We ran r2SCAN ΔSCF on r2SCAN+rVV10 geometries on a Cl atom (bonded to 3 Ru of the surface; one of 3 alike) of reacted Si2Cl6 (split into ClSi (on Ru), 3 × Cl (on Ru) and Cl2Si (on Ru)) on bare Ru(0001) (coverage 0.99 per nm²) (remark: not checked against measurements; other products may be lower) and found that its Cl 2p3/2 BE shift (after adding the work function of the surface without adsorbates, reference: Cl attached to Si in Si2Cl6 vapor) is -2.53 eV, its initial-state contribution to the chlorine 2p3/2 chemical shift from chlorine bonded to silicon in Si2Cl6 vapour, corrected by adding the adsorbate-free substrate's work function is 0.71 eV and its core-hole screening part of the Cl 2p3/2 CLS relative to Cl bonded to Si in an isolated Si2Cl6 molecule, with the pre-adsorption surface work function added to the binding energy is -3.24 eV.
We ran PBEsol + defect scattering theory on cubic CoSi (cobalt monosilicide) (#198) (remark: not checked against measurements; only the initial slope, as a whole at.% may add far less; the functionals differ widely) and found that its dilute-limit residual resistivity increase per at.% of excess Co, off-stoichiometry accommodated by Co antisites on the Si sublattice is 175 μΩ·cm.
We ran r2SCAN with HSE06 band edges on Rh replacing Ga in rhombohedral ZnInGaO4 (indium gallium zinc oxide) (#160) (with the pure elements as reservoirs) (remark: not checked against measurements) and found that its formation energy ΔEf with the Fermi level at the center of the bandgap is 4.75 eV and its most stable charge state with the Fermi level at midgap is 0.00 e.
We ran r2SCAN with semicore states on a Zn atom (bonded to 5 O at 2.03 to 2.36 Å) in amorphous In-Ga-Zn oxide (In:Ga:Zn = 3:1:2) (defect-free, quenched sample 6) (remark: such values missed their lab check; a learned potential made the glass) and found that its QCC C_Q for Zn-67 is -13.0 MHz.
We ran HSE06-D3(BJ)//r2SCAN+rVV10 on the reaction C3H9OSi* + H2 → C3H10OSi + H* at a full inhibitor layer of hexamethyldisilazane (bound by SiMe3(NHSiMe3) + H* → SiC3H9* + SiC3H11N; 2.7 per nm²) on non-crystalline Al2O3 with 7.2 surface OH groups per square nanometer (1.11 nm² cell) (remark: r2SCAN+rVV10 missed its lab check on layers' densities and losses; one patch of a glass that a learned potential made; the slab has a lower form) and found that its transition-state energy relative to the adsorbed state is 1.59 eV, its energy of the transition state with respect to the separated reactants is 1.52 eV, its reaction energy from the separated reactants to the adsorbed products is 0.87 eV, its energy of the separated products relative to the separated reactants is 2.22 eV and its product desorption energy is 1.35 eV.
We ran HSE06//r2SCAN+rVV10 on HCl-adsorbed β-Ga2O3(010) (rearranged, initially clean, 15.3 molecules/nm²) (1.37 nm² cell) (remark: a rebuilt layer, which a real surface needn't reach) and found that its highest occupied state of the slab's upper half relative to the vacuum level is -8.47 eV and its lowest unoccupied state in the upper half of the slab, referenced to the vacuum level is -3.48 eV.
When a surface O atom (bonded to 3 Si; 3.7 Å below the adsorbate-free surface's top heavy atom) beside intact adsorbed TaCl5 on dried amorphous SiO2 substrate with exposed, strained silicon sites and 1.4 × 10¹⁴ free OH groups per cm² (coverage 0.69 per nm²) is calculated with HSE06 ΔSCF on r2SCAN+rVV10 geometries (remark: its lab check passed, but had no case like this; one small patch, and a learned potential made the glass; the surface is metastable, as it has a lower form; at best metastable, as a reacted form is lower; a bond of the surface opens), the O 1s binding energy (referenced to the vacuum level of the adsorbate-free surface, calibrated to one measured line) is 539.58 eV and the O 1s chemical shift referenced to the substrate's own O 1s line is 1.42 eV.
When N replacing O in rutile tin dioxide (charge +2, spin 1/2, about C1 symmetry, nucleus: O with 1 N at 1.40 Å and 3 Sn at 2.20 to 2.44 Å, 1.4 Å from the atom with the most spin) is calculated with HSE06 (remark: this charge is never the stable one), the l = 1 component of the spin population in the atom's PAW sphere is 0.072 electrons.
When the reaction Ru(CO)3(tmm·H)* + H2 → RuH(CO)3* + tmm·H2 on surface product of Ru(tmm)(CO)3 + O-H* → O-Ru(CO)3(tmm·H)* on a-Ta2O5 with 4.7 OH sites per square nanometer (1.27 nm² cell, gas at 10 Pa) is calculated with transition-state theory on optB88-vdW//r2SCAN+rVV10 (remark: not checked against measurements; one patch of a glass that a learned potential made; the slab has a lower form; with estimated vibrations), the log10 of the forward rate constant from the adsorbed state (s⁻¹) at 250 °C is -2.8.
We ran r2SCAN+rVV10 on wz-AlN:Mg,Ge with 16.7% Mg and 16.7% Ge as percentages of all cation sites (stress-free, one quasi-random Al32Mg8Ge8N48 cell) and found that its clamped static relative permittivity perpendicular to the c axis is 8.25 and its clamped static relative permittivity along the c axis is 9.46.
When the gas-phase ligand exchange MoH2Cp2 + Al(C2H5)3 → MoH(C2H5)Cp2 + AlH(C2H5)2 is calculated with ωB97X-D3(BJ), the Δ‡S at 298 K and 1 bar (singlet PES, referenced to separated reactants) is -206.8 J/(mol K) and the change in zero-point energy on going from the free reactants to the singlet transition state is 6.1 kJ mol⁻¹.
When L10 PdZn (P4/mmm) is calculated with RPBE, the unit cell dimension a is 2.9376 Å and the lattice parameter c is 3.4502 Å. Measurements on PdZn (P4/mmm) find a = 2.899, c = 3.346 Å (diffraction).
When an O atom (bonded to 2 In and 1 Ga; 3.52 Å from the defect) at an O vacancy (charge 0; the missing O was bonded to 2 In and 1 Ga; nearest metals Ga at 1.6 Å, In at 1.9 Å, In at 2.4 Å, Ga at 3.0 Å and Ga at 3.4 Å) in amorphous In-Ga-O with In:Ga = 1:2 is calculated with r²SCAN (remark: such values missed their lab check; a learned potential made the glass), the NQCC C_Q for ¹⁷O is 4.90 MHz and the quadrupole asymmetry parameter η is 0.70.
We ran transition-state theory on r2SCAN+rVV10 on the reaction Hf-O + H2O → Hf-OH + H-O of one molecule with one Hf-O bond in Hf2Si2O5N2 glass (at one 2.21 Å bond picked for a low transition state, with the attacked Hf bonded to 6 O, and the leaving O to 3 Hf at angles of 99° and 137° to the bond) (remark: not checked against measurements; a learned potential made the glass; other bonds change too; the search is unsure in glasses with a metal; the attacked bond doesn't fully break; no tunnelling or back reaction) and found that its log10 of the reaction rate constant k in s⁻¹ at 400 °C, starting from the molecular precursor state beside the bond is 7.9, its log10 of the number of reactions per bond per second at 400 °C when equilibrated with the gas at 1 bar is 7.9, its log10 of the reaction rate constant k in s⁻¹ at 900 °C, starting from the molecular precursor state beside the bond is 10.2 and its log10 of the number of reactions per bond per second at 900 °C when equilibrated with the gas at 1 bar is 9.4.
When the gas-phase oxidative-addition pathway from Ir(CH2CHCH2)(CO)2 + Si2H6 to Ir(CH2CHCH2)(SiH3)2(CO)2 is calculated with ωB97M-V//ωB97X-D3(BJ) (remark: this method missed its lab check on transition metals' reaction enthalpies), the heat of reaction ΔH at 298 K is -127.9 kJ mol⁻¹, the free enthalpy of reaction ΔrG at 100 °C and 1 bar is -62.4 kJ mol⁻¹, the free enthalpy of reaction ΔrG at 200 °C and 1 bar is -44.6 kJ mol⁻¹, the free enthalpy of reaction ΔrG at 300 °C and 1 bar is -27.0 kJ mol⁻¹ and the free enthalpy of reaction ΔrG at 400 °C and 1 bar is -9.5 kJ mol⁻¹.
When an La atom inserted into amorphous Si2N2O (charge +1, mean over cells) is calculated with r²SCAN (remark: not checked against measurements; a learned potential made the glass; the guest binds to a flaw of the glass in some cells; a lower path may be missing), the barrier for 10 Å migration out of its deepest site is 6.50 eV.